DFT results

Calculations on Cu1 Ni1 Rh1 Zr1 (Pmmm, no. 47) (+4.5% uniaxial strain along [001]) with r2SCAN meta-GGA yield a calculated E_gap of 0.00 eV.
With GGA-PBEsol, we obtain for HfZrO4 (Pc) a calculated E_gap of 3.93 eV.
With HSE06 hybrid DFT, we obtain for Cu1 Ga1 Rh1 Ti1 (F-43m, no. 216) (+2.4% biaxial strain in the (111) plane) a calculated E_gap of 0.00 eV.
With rVV10, we obtain for PtTeF2 (P21/m) a calculated E_gap of 0.94 eV.
With GGA-PBEsol, we obtain for Al1 As4 Ga2 Y1 (I-42m, no. 121) a calculated E_gap of 0.70 eV.
Calculations on Pt2AgAu5 (I4/mmm) (-2% uniaxial strain along [110]) with TM yield a calculated E_gap of 0.00 eV.
Measurements on Ir (fcc, Fm-3m) find a band gap of 0 eV (a metal, no gap). Calculations on hcp Ir (P63/mmc) with vdW-DF3-opt1 yield a calculated E_gap of 0.00 eV.
When InAs (wurtzite, P63mc) is measured, the band gap is 0.48 eV (nanostructure, 10 K, polarized photocurrent spectroscopy). With SCAN0, we obtain for wurtzite InAs (P6_3mc, no. 186) (+1.6% uniaxial strain along [0001], other dimensions held) a calculated E_gap of 1.16 eV.
Calculations on Cd1 Mg2 Pt1 Sr1 (I4mm, no. 107) (on the lattice of SrMg2PtIn) with r2SCAN+SOC yield a calculated E_gap of 0.00 eV.
With r2SCAN0, we obtain for Ba1 Be1 H1 Sb1 (P3m1, no. 156) (on the lattice of SrBeSbH) a calculated E_gap of 2.69 eV.
Calculations on BaIrSnO6 (P312) (on the lattice of BaIrGeO6) with HSE06 hybrid DFT yield a calculated E_gap of 1.36 eV.
With r2SCAN+D4, we obtain for hexagonal Sb2Te (P-3m1) (+1.5% biaxial strain in the (10-10) plane) a calculated E_gap of 0.00 eV.
Calculations on Cs1 Ge1 I1 O6 (P312, no. 149) (on the lattice of RbGeO6I) with HSE06 hybrid DFT yield a calculated E_gap of 4.62 eV.
With B3PW91, we obtain for K2HfTeO6 (Fm-3m) a calculated E_gap of 4.50 eV.
Calculations on Au1 Cu1 F6 (R-3, no. 148) with r2SCAN meta-GGA (remark: doubtful: the gap is so narrow that the bands may be crossed or inverted) yield a calculated E_gap of 0.10 eV.
Calculations on Hf2 Mg1 O5 (Cmcm, no. 63) with HSE06 hybrid DFT yield a calculated E_gap of 6.45 eV.
Calculations on Ba3 O1 Te2 (P-3m1, no. 164) with HSE06 hybrid DFT yield a calculated E_gap of 2.02 eV.
Calculations on Pb2O3 (P21/c) (at 8 GPa) with HSE06 hybrid DFT yield a calculated E_gap of 2.00 eV.
With BLYP, we obtain for Mg1 Pt5 (Cmmm, no. 65) a calculated E_gap of 0.00 eV.
With HSE06 hybrid DFT, we obtain for Mg1 Pb3 S4 (C2/m, no. 12) a calculated E_gap of 1.27 eV.
With r2SCAN+D3(BJ), we obtain for Na2 Se4 Sn1 Zn1 (I-42m, no. 121) a calculated E_gap of 1.14 eV.
With r2SCAN+rVV10+SOC, we obtain for Al3 Rh2 Ru1 (P4/mmm, no. 123) a calculated E_gap of 0.00 eV.
Calculations on Al1 In2 N2 P1 (P3m1, no. 156) with r2SCAN meta-GGA yield a calculated E_gap of 0.00 eV.
With HSE06 hybrid DFT, we obtain for As1 B4 P2 Sb1 (P-4m2, no. 115) (-3% uniaxial strain along [001]) a calculated E_gap of 1.17 eV.
With HSE06 hybrid DFT, we obtain for Ag1 Au2 Zn1 (P4/mmm, no. 123) a calculated E_gap of 0.00 eV.
Measurements on unstrained S3 Zr1 (ZrSe3 type, P21/m) find an optical gap of 2.2 eV (optical absorption). Calculations on S3 Zr1 (P2_1/m, no. 11) (-1.5% uniaxial strain along [010]) with HISS+SOC yield a calculated E_gap of 2.21 eV.
Calculations on Bi1 S1 Sb3 Te5 (Pm, no. 6) (+2.4% uniaxial strain along [001]) with HISS+SOC yield a calculated E_gap of 0.18 eV.
Calculations on Ba1 La1 N1 O1 (R3m, no. 160) (+0.5% biaxial strain in the (10-10) plane) with ωB97X yield a calculated E_gap of 6.68 eV.
With evGW0@r2SCAN, we obtain for CsMgTlF4 (I4mm) a calculated E_gap of 7.22 eV.
Experimentally, unstrained GeO2 (rutile, P42/mnm) has a band gap of 4.68 eV. With HSE06 hybrid DFT, we obtain for GeO2 (Pna21) (+0.5% uniaxial strain along [100]) a calculated E_gap of 5.66 eV.
Calculations on Ba2 Ca1 Mg1 Se4 (P2/m, no. 10) with HSE06 hybrid DFT yield a calculated E_gap of 2.63 eV.
With DFT-LDA, we obtain for layered LiRhO2 a calculated E_gap of 1.31 eV.